Calculated properties

## Al₂AsIn₂N₃ (Pm, no. 6)
PBEsol results
V/N: 15.3 Å3/atom

## Ir₃Ni₂Ru (P3m1, no. 156)
PET-OMat-S (machine-learned potential) results
V/N: 13.4 Å3/atom

## CoNi₂Si₆ (I4/mmm, no. 139)
PBE results
V/N: 13.1 Å3/atom

## GaAlN2 (P3m1)
optB88-vdW results
V/N: 11.2 Å3/atom

## Hg5S3Se2 (R3m), +1% biaxial strain in the (0001) plane
Stillinger-Weber (force field) results
V/N: 26.6 Å3/atom

## Nb2OC (Imm2)
PBEsol results
V/N: 11.0 Å3/atom

## rock-salt tin monosulfide
LDA results
V/N: 23.2 Å3/atom
measured: volume = 24.39 Å³/atom (diffraction)

## AsBiO₆Ru₂ (R3, no. 146), (0001)-plane biaxial strain: +0.5%
PBEsol results
V/N: 11.6 Å3/atom